First-principles data

formula & symmetry & case & functional & V/N [Å³ per atom] & measured \\
\hline
BST50 (BaSrTi2O6) & No. 38 & +1.5% uniaxial strain along [010] & PBE & 12.9 & - \\
ordered Sn0.5Si2.5N4 & No. 166 & - & GFN1-xTB (tight binding) & 9.3 & - \\
Nb2VCo9 intermetallic & No. 186 & - & PBE & 12.1 & - \\
L10 FeNi & - & +2% biaxial strain in the (110) plane & MEAM (force field) & 11.7 & unstrained FeNi (P4/mmm): volume 11.49 Å³/atom (diffraction) \\
beta-silicon nitride & - & at 4 GPa, started as P63 & GFN1-xTB (tight binding) & 11.1 & Si3N4 (P63/m) at ambient pressure: volume 10.39 Å³/atom (150 K, diffraction) \\
beta-quartz silica & - & +1.5% uniaxial strain along [1-100] & Tersoff (force field) & 14.3 & unstrained SiO2 (P6222): volume 13.23 Å³/atom (diffraction) \\
AlBN2 & No. 8 & -1.6% biaxial strain in the (100) plane & PET-MAD-S 1.6 (machine-learned potential) & 8.7 & - \\
Sn4C3Ge & No. 156 & - & LDA & 17.7 & - \\